Q: What does evGW0@r2SCAN give for ordered Cs0.5Rb0.5HCl2 in I422?
A: The calculated energy band gap is 8.6 eV.

Q: What does HSE06 give for ZnAl2Se4 in I-42m (-2% biaxial strain in the (110) plane)?
A: The calculated energy band gap is 2.9 eV.
In the lab, unstrained ZnAl2Se4 (I-4) shows a band gap of 3.52 eV (13 K, optical energy gap).

Q: What does HISS give for SrTiSi2O7 in Cmcm?
A: The calculated energy band gap is 6.9 eV.

Task: estimate the PBEsol result for NbPtAl2 in P4/mmm (under uniaxial strain of -1.5% in the [001] direction).
Answer: calculated energy band gap 0.0 eV